DFT results

InGeTe3 (R-3), temperature: 300 by HSE06+D3 → lattice thermal conductivity along the c axis at room temperature (BTE, HSE06) 0.81 W/mK; vs observed: thermal conductivity 0.78 W/(m K) (polycrystal, 295 K, laser flash with Dulong-Petit heat capacity)
monoclinic NaMnCl4 (#15) by r²SCAN+rVV10 → shear elastic modulus 10 GPa, modulus of elasticity in tension 25 GPa
ScInO3 (P63cm), temperature: 300 by Boltzmann equation in the hybrid HSE06 → average κL at room temperature (HSE06, BTE) 2.51 W/mK, LTC in the most thermally resistive direction at room temperature from the phonon Boltzmann equation at the HSE06 level 2.07 W/mK, max/min LTC anisotropy at room temperature (DFT-HSE06 + BTE) 1.64, HSE06-BTE average phonon linewidth normalized by frequency at room temperature 5.66 %, ratio of coherences' conductivity κC to total lattice thermal conductivity at room temperature (Boltzmann equation, HSE06) 27.99 %
rhombohedral ZnInAsTe (#160) by r2SCAN meta-GGA → r2SCAN-BTE κl ∥ a at room temperature 12.63 W/mK, κL along b at room temperature (r2SCAN, phonon BTE) 12.63 W/mK, κph ∥ c (300 K, BTE, r2SCAN) 10.14 W/mK, Λ at κ_cum/κL = 0.5 (r2SCAN phonon BTE, 300 K) 188.1 nm, Tr(κL)/3 of the isotopically pure material at room temperature (BTE, r2SCAN functional) 11.99 W/mK, four-phonon contribution to the total scattering rate of heat-carrying phonons at room temperature (BTE, r2SCAN) 13.2 %